DFT results

Q: What does DFT-PBE give for trigonal Cs$_2$AgGaCl$_6$ (space group P-3m1) (+1.6% axial strain in the [0001] direction)?
A: The average lateral strain is -0.047 %.

Task: estimate the PET-OMat-S (machine-learned potential) result for monoclinic AgGaB$_4$C$_4$ (space group P2/m).
Answer: atomic volume 10.6 A^3/atom

Q: What does DFT-r2SCAN give for tetragonal Sr$_2$CuCrO$_4$ (space group P4/mmm) (remark: not the ground state)?
A: The calculated E$_g$ is 0.00 eV.

Q: What does revPBE give for hexagonal MoN (space group P6$_3$/mmc) (under biaxial strain of -2% in the (0001) plane)?
A: The atomic volume is 9.9 A^3/atom.
When unstrained MoN (P63mc) is measured, the volume is 10.01 Å³/atom (diffraction).